Q: What does PET-OMat-S (machine-learned potential) give for lithium gallate (I41/amd, #141)?
A: The mean lattice thermal conductivity at 300 K is 7.784 W/(m K), the lattice thermal conductivity across the c axis at 300 K is 7.580 W/(m K), the lattice thermal conductivity along the c axis at 300 K is 8.193 W/(m K) and the mean lattice thermal conductivity at 300 K with a single isotope of each element is 7.818 W/(m K).
As measured, LiGaO2 (Pna21) has a thermal conductivity of 17 W/(m K) (single crystal, 295 K, 3-omega).

Q: What does PET-MAD-S 1.6+D3(BJ) (machine-learned potential) give for KSbS2 (C2/c, #15) (under uniaxial strain of -0.75% in the [010] direction)?
A: The mean lattice thermal conductivity at 300 K is 1.597 W/(m K) and the mean lattice thermal conductivity at 300 K with a single isotope of each element is 1.602 W/(m K).
Measurements on unstrained KSbS2 (C2/c) find a thermal conductivity of 1.58 W/(m K) (300 K).

Q: What does PET-OMAD-S (machine-learned potential) give for tin (Pbam, #55) (remark: metallic, and in good metals electrons carry most of the heat; the lattice part leaves out scattering by electrons, so may be too high)?
A: The mean lattice thermal conductivity at 300 K is 2.619 W/(m K) and the mean lattice thermal conductivity at 300 K with a single isotope of each element is 2.649 W/(m K).
In the lab, Sn (tetragonal, I41/amd) shows a thermal conductivity of 0.64 W/(cm K) (298 K).

Q: What does r²SCAN give for ordered Mg0.5Cd0.5As2 (P2221, #17) ((2,2) superlattice)?
A: The mean lattice thermal conductivity at 300 K is 3.561 W/(m K) and the mean lattice thermal conductivity at 300 K with a single isotope of each element is 3.590 W/(m K).

Task: estimate the r²SCAN result for SrCaS2 (R-3m) (remark: doubtful).
Answer: mean lattice thermal conductivity at 300 K 8.853 W/(m K), lattice thermal conductivity along the c axis at 300 K 7.815 W/(m K) and mean lattice thermal conductivity at 300 K with a single isotope of each element 9.081 W/(m K)

Task: estimate the PET-OMAD-S (machine-learned potential) result for ordered Ge0.5Si0.5O2 (Cmmm, #65) (P = 16 GPa).
Answer: mean lattice thermal conductivity at 300 K 72.05 W/(m K) and mean lattice thermal conductivity at 300 K with a single isotope of each element 77.31 W/(m K)

Task: estimate the PET-MAD-S 1.6+D3(BJ) (machine-learned potential) result for GaAlPSb (P-4m2) (at 1.5 GPa).
Answer: mean lattice thermal conductivity at 300 K 23.56 W/(m K), lattice thermal conductivity across the c axis at 300 K 26.75 W/(m K), lattice thermal conductivity along the c axis at 300 K 17.19 W/(m K) and mean lattice thermal conductivity at 300 K with a single isotope of each element 24.18 W/(m K)

Q: What does PET-OMAD-S+D3(BJ) (machine-learned potential) give for ordered BeS0.5Se0.5 (P-4m2, #115) (biaxial ε∥ = +1%, (100) plane)?
A: The mean lattice thermal conductivity at 300 K is 96.50 W/(m K), the lattice thermal conductivity across the c axis at 300 K is 109.2 W/(m K), the lattice thermal conductivity along the c axis at 300 K is 71.14 W/(m K) and the mean lattice thermal conductivity at 300 K with a single isotope of each element is 133.0 W/(m K).

Task: estimate the PBEsol result for AgHg2GaSe4 (I-42m, #121) (remark: doubtful).
Answer: mean lattice thermal conductivity at 300 K 0.656 W/(m K), lattice thermal conductivity across the c axis at 300 K 0.700 W/(m K), lattice thermal conductivity along the c axis at 300 K 0.569 W/(m K) and mean lattice thermal conductivity at 300 K with a single isotope of each element 0.658 W/(m K)

Task: estimate the PET-MAD-S 1.6 (machine-learned potential) result for silver aluminate (I-42d, #122).
Answer: mean lattice thermal conductivity at 300 K 2.442 W/(m K), lattice thermal conductivity across the c axis at 300 K 2.540 W/(m K), lattice thermal conductivity along the c axis at 300 K 2.246 W/(m K) and mean lattice thermal conductivity at 300 K with a single isotope of each element 2.449 W/(m K)

Q: What does PET-MAD-S 1.6+D3(BJ) (machine-learned potential) give for ordered Ba0.5Ca0.5Se (P63/mmc, #194)?
A: The mean lattice thermal conductivity at 300 K is 4.087 W/(m K), the lattice thermal conductivity across the c axis at 300 K is 4.039 W/(m K), the lattice thermal conductivity along the c axis at 300 K is 4.184 W/(m K) and the mean lattice thermal conductivity at 300 K with a single isotope of each element is 4.213 W/(m K).

Q: What does PET-OMat-S (machine-learned potential) give for 2H-zinc sulfide (P = 2 GPa)?
A: The mean lattice thermal conductivity at 300 K is 37.84 W/(m K), the lattice thermal conductivity across the c axis at 300 K is 38.21 W/(m K), the lattice thermal conductivity along the c axis at 300 K is 37.10 W/(m K) and the mean lattice thermal conductivity at 300 K with a single isotope of each element is 42.70 W/(m K).
Measurements on ZnS (cubic, F-43m) at ambient pressure find a thermal conductivity of 0.27 W/(cm K) (300 K). Measurements on ZnS (phase not stated) at ambient pressure find a thermal conductivity of 27 W/(m K) (grade ZnS(m)). Measurements on ZnS (wurtzite, P63mc) at ambient pressure find a thermal conductivity of 27 W/(m K) (in the basal plane).

Q: What does PBEsol give for HfSnO4 (P-421m, #113) ((2,2) superlattice)?
A: The mean lattice thermal conductivity at 300 K is 19.71 W/(m K), the lattice thermal conductivity across the c axis at 300 K is 17.69 W/(m K), the lattice thermal conductivity along the c axis at 300 K is 23.74 W/(m K) and the mean lattice thermal conductivity at 300 K with a single isotope of each element is 19.98 W/(m K).

Q: What does PET-OMat-S+D3(BJ) (machine-learned potential) give for Al6AsN5 (P31m, #157)?
A: The mean lattice thermal conductivity at 300 K is 39.86 W/(m K), the lattice thermal conductivity across the c axis at 300 K is 37.25 W/(m K), the lattice thermal conductivity along the c axis at 300 K is 45.09 W/(m K) and the mean lattice thermal conductivity at 300 K with a single isotope of each element is 39.88 W/(m K).

Task: estimate the r²SCAN result for Be5ZnO6 (P31m, #157).
Answer: mean lattice thermal conductivity at 300 K 44.48 W/(m K), lattice thermal conductivity across the c axis at 300 K 42.72 W/(m K), lattice thermal conductivity along the c axis at 300 K 48.01 W/(m K) and mean lattice thermal conductivity at 300 K with a single isotope of each element 46.21 W/(m K)

Q: What does r²SCAN give for lithium aluminum selenide (P-3m1, #164)?
A: The mean lattice thermal conductivity at 300 K is 3.441 W/(m K), the lattice thermal conductivity across the c axis at 300 K is 4.326 W/(m K), the lattice thermal conductivity along the c axis at 300 K is 1.670 W/(m K) and the mean lattice thermal conductivity at 300 K with a single isotope of each element is 3.510 W/(m K).

Q: What does PET-MAD-S 1.6 (machine-learned potential) give for SrB2C2 (I4/mcm, #140)?
A: The mean lattice thermal conductivity at 300 K is 33.24 W/(m K), the lattice thermal conductivity across the c axis at 300 K is 43.37 W/(m K), the lattice thermal conductivity along the c axis at 300 K is 13.00 W/(m K) and the mean lattice thermal conductivity at 300 K with a single isotope of each element is 36.19 W/(m K).

Task: estimate the PBEsol result for Cd2SeS (P-4m2) (4 + 4 superlattice) (remark: doubtful: the k-mesh, or the interpolation on it, may be too coarse).
Answer: mean lattice thermal conductivity at 300 K 6.092 W/(m K), lattice thermal conductivity along the c axis at 300 K 5.674 W/(m K) and mean lattice thermal conductivity at 300 K with a single isotope of each element 6.251 W/(m K)

Task: estimate the PBEsol result for stannite Cu2HgSiTe4 (I-42m, #121) (remark: doubtful).
Answer: mean lattice thermal conductivity at 300 K 3.312 W/(m K), lattice thermal conductivity across the c axis at 300 K 3.550 W/(m K) and mean lattice thermal conductivity at 300 K with a single isotope of each element 3.352 W/(m K)

Task: estimate the PET-OMAD-S+D3(BJ) (machine-learned potential) result for Mg4Se3S (Pm-3m).
Answer: mean lattice thermal conductivity at 300 K 12.13 W/(m K) and mean lattice thermal conductivity at 300 K with a single isotope of each element 12.49 W/(m K)

Q: What does PBEsol give for rock salt gallium nitride (Fm-3m, #225) (remark: doubtful: two programs disagree under PBEsol)?
A: The mean lattice thermal conductivity at 300 K is 9.019 W/(m K) and the mean lattice thermal conductivity at 300 K with a single isotope of each element is 9.066 W/(m K).
Experiment gives GaN (P63mc) a thermal conductivity of 210 W/(m K) (300 K).

Q: What does r²SCAN give for LiAlSiO4 (I-4, #82)?
A: The mean lattice thermal conductivity at 300 K is 14.10 W/(m K), the lattice thermal conductivity across the c axis at 300 K is 13.14 W/(m K), the lattice thermal conductivity along the c axis at 300 K is 16.03 W/(m K) and the mean lattice thermal conductivity at 300 K with a single isotope of each element is 14.27 W/(m K).

Task: estimate the PET-MAD-S 1.6+D3(BJ) (machine-learned potential) result for 1T-HfSe2 (P-3m1) (-1% uniaxial strain along [11-20]).
Answer: mean lattice thermal conductivity at 300 K 5.971 W/(m K), lattice thermal conductivity across the c axis at 300 K 8.213 W/(m K), lattice thermal conductivity along the c axis at 300 K 1.487 W/(m K) and mean lattice thermal conductivity at 300 K with a single isotope of each element 6.021 W/(m K)

Task: estimate the r²SCAN result for Mg6TeS5 (P31m, #157).
Answer: mean lattice thermal conductivity at 300 K 10.65 W/(m K), lattice thermal conductivity across the c axis at 300 K 10.21 W/(m K), lattice thermal conductivity along the c axis at 300 K 11.52 W/(m K) and mean lattice thermal conductivity at 300 K with a single isotope of each element 11.10 W/(m K)

Q: What does PBEsol give for GaAlBAs3 (P3m1, #156) (P = 10 GPa) (remark: doubtful: two programs disagree under PBEsol)?
A: The mean lattice thermal conductivity at 300 K is 23.34 W/(m K), the lattice thermal conductivity across the c axis at 300 K is 27.45 W/(m K), the lattice thermal conductivity along the c axis at 300 K is 15.13 W/(m K) and the mean lattice thermal conductivity at 300 K with a single isotope of each element is 23.65 W/(m K).

Task: estimate the r²SCAN result for SrMg2As2 (P-3m1).
Answer: mean lattice thermal conductivity at 300 K 8.463 W/(m K), lattice thermal conductivity across the c axis at 300 K 8.702 W/(m K), lattice thermal conductivity along the c axis at 300 K 7.984 W/(m K) and mean lattice thermal conductivity at 300 K with a single isotope of each element 8.574 W/(m K)

Task: estimate the PET-OMAD-S+D3(BJ) (machine-learned potential) result for MgCd5Se6 (P3m1).
Answer: mean lattice thermal conductivity at 300 K 3.450 W/(m K), lattice thermal conductivity across the c axis at 300 K 3.703 W/(m K), lattice thermal conductivity along the c axis at 300 K 2.942 W/(m K) and mean lattice thermal conductivity at 300 K with a single isotope of each element 3.517 W/(m K)

Q: What does PBEsol give for silica (Pnma, #62)?
A: The mean lattice thermal conductivity at 300 K is 19.32 W/(m K) and the mean lattice thermal conductivity at 300 K with a single isotope of each element is 19.40 W/(m K).
In experiments on SiO2 (amorphous, vitreous silica), the thermal conductivity is 1.4 W/(m K) (298 K).

Task: estimate the PET-MAD-S 1.6 (machine-learned potential) result for pyrite-type zinc peroxide.
Answer: mean lattice thermal conductivity at 300 K 11.13 W/(m K) and mean lattice thermal conductivity at 300 K with a single isotope of each element 11.36 W/(m K)

Q: What does PET-OMat-S (machine-learned potential) give for magnesium boron nitride (P4/mmm, #123) (Pmmm prior to relaxation)?
A: The mean lattice thermal conductivity at 300 K is 13.81 W/(m K), the lattice thermal conductivity across the c axis at 300 K is 15.76 W/(m K), the lattice thermal conductivity along the c axis at 300 K is 9.918 W/(m K) and the mean lattice thermal conductivity at 300 K with a single isotope of each element is 14.21 W/(m K).

Q: What does PET-OMat-S (machine-learned potential) give for B2NP (Pmn21, #31) (P = 3 GPa)?
A: The mean lattice thermal conductivity at 300 K is 81.91 W/(m K) and the mean lattice thermal conductivity at 300 K with a single isotope of each element is 87.42 W/(m K).

Q: What does PET-OMat-S (machine-learned potential) give for barium telluride (P63/mmc, #194)?
A: The mean lattice thermal conductivity at 300 K is 2.747 W/(m K), the lattice thermal conductivity across the c axis at 300 K is 2.400 W/(m K), the lattice thermal conductivity along the c axis at 300 K is 3.442 W/(m K) and the mean lattice thermal conductivity at 300 K with a single isotope of each element is 2.784 W/(m K).